Computed values

At the r²SCAN+SOC level, WTiSi$_4$ in P4/nmm, no. 129 shows a volume of 14 A^3/atom.
According to rMS-RPBEl, orthorhombic OsB2 in Pmmn (at 1.5 GPa) has a volume of 9 A^3/atom. When OsB2 (Pmmn) at ambient pressure is measured, the volume is 9.18 Å³/atom (diffraction).
According to PET-MAD-S 1.6 (machine-learned potential), Rb$_2$CdF$_6$ in Fm-3m, no. 225 has a volume of 18 A^3/atom.
At the PET-MAD-S 1.6 (machine-learned potential) level, BaCaLi$_2$Zn$_2$ in P-3m1, no. 164 shows a volume of 27 A^3/atom.
At the HSE06 level, KAg3ZrSe4 in P-43m (+0.8% uniaxial strain along [110]) shows a volume of 31 A^3/atom.
According to HSE12, the yttrium titanium boride YTiB4 in P6/mmm has a volume of 10 A^3/atom.
At the r²SCAN+rVV10 level, Sn$_3$MgO$_4$ in Amm2, no. 38 shows a volume of 17 A^3/atom.
At the PET-MAD-S 1.6 (machine-learned potential) level, hexagonal magnesium boronitride shows a volume of 12 A^3/atom. As measured, it has a volume of 12.46 Å³/atom (diffraction).
According to rVV10, Ta$_2$HfSi$_2$C$_5$ in P3m1, no. 156 has a volume of 13 A^3/atom.
According to PBEsol, TeO3 in R-3c has a volume of 12 A^3/atom. As measured, it has a volume of 11.35 Å³/atom (diffraction).
At the r2SCAN level, SrCaMo2O8 in I-4 shows a volume of 14 A^3/atom.
According to PBEsol, wurtzite boron monophosphide has a volume of 12 A^3/atom. In experiments on BP (F-43m), the volume is 11.68 Å³/atom (diffraction).
According to r2SCAN, SrPt2Al9 in P6/mmm has a volume of 19 A^3/atom.
At the PBEsol level, Rb$_2$CdZnSb$_2$ in P-6m2, no. 187 shows a volume of 35 A^3/atom.
According to PBEsol, In$_2$AlP$_2$As in P3m1, no. 156 (under biaxial strain of -1.5% in the (0001) plane) has a volume of 24 A^3/atom.
At the PBEsol level, MgGeN2 in P3m1 shows a volume of 12 A^3/atom.